Calculated properties

Crystal; Symmetry; Case; Method; Remark; Computed VBM–CBM gap [eV]; measured
Bi2Se3; -; sheet, +1% biaxial strain in its plane; HSE06; -; 1.3; -
α-zirconium; #194; (0001) biaxial strain, ε = -3.6%; PBEsol; -; 0.0; unstrained Zr (hexagonal, P63/mmc): band gap = 0 eV (a metal, no gap)
anatase hafnium dioxide; #141; -; SCAN; -; 5.0; HfO2 (amorphous): band gap = 5.7 eV (electron energy loss spectroscopy)
Td-tantalum iridium tetratelluride; -; (001) biaxial strain, ε = -2%; PBE+D3(BJ); -; 0.0; -
dimercury dichloride; #139; -; HSE06@PBE; -; 3.3; band gap = 3.5 eV
Ga₄P₃As; #38; pressure: 1.5 GPa; PBE0@PBE; -; 2.7; GaP0.75As0.25 (alloy, F-43m): band gap = 2.12 eV (300 K, indirect, single-crystal epitaxial film, optical measurement)
Si2GeO6; C222; +1% biaxial strain in the (001) plane; HSE06@PBE; -; 6.4; -
rock-salt NaCl; Fm-3m; -; PBE+D3(BJ); -; 5.2; band gap = 8.6 eV (NaCl structure)
Pb2ZrSnO6; P4/mmm; -; HSE06@PBE; -; 3.6; -
ZrVN2; P4/mmm; -; HSE06; -; 0.0; -
In₇P₆As; #160; (0001) biaxial strain, ε = +1.6%; PBEsol; -; 0.2; -
zirconium(IV) bromide; #13; -; HSE06@PBE; -; 4.2; -
InBSb₂; #156; pressure: 4.5 GPa; WC; -; 0.0; -
Ge₆SSe₂Te₃; #12; -; PBE0@PBE; doubtful: the step to a band edge, which was taken from another method's bands, may not hold here; 1.1; -
cubic double perovskite barium yttrium niobate; -; (110) biaxial strain, ε = +0.75%; PBEsol; -; 2.9; unstrained Ba2YNbO6 (Fm-3m): band gap = 3.8 eV (powder, diffuse reflectance)
ZrBaTe₃; #194; -; PBE; -; 0.0; -
Bi₆YNa; #123; pressure: 6 GPa; RPBE; -; 0.0; -
potassium magnesium hydride; #221; -; HSEsol; -; 3.5; -
In3GaAs4; Cm; -; r2SCAN; doubtful: the gap is so narrow that the bands may be crossed or inverted; 0.1; In3GaAs4 (alloy, F-43m): band gap = 0.57 eV (13 K, photoluminescence)
germanium(IV) nitride; #220; -; PBE0; -; 4.2; -
scandium orthoaluminate; #161; pressure: 6 GPa; WC; -; 4.7; -
B2 RuAl; Pm-3m; at 5 GPa; LDA; -; 0.0; RuAl (Pm-3m) at ambient pressure: band gap = 0 eV (metallic, no gap)
Ti₃ZrS₈; #21; under biaxial strain of -1.5% in the (001) plane, other dimensions fixed; r2SCAN; -; 0.0; -
NbTiHf₂N₄; #31; under biaxial strain of +2% in the (001) plane, other dimensions fixed; rSCAN; -; 0.0; -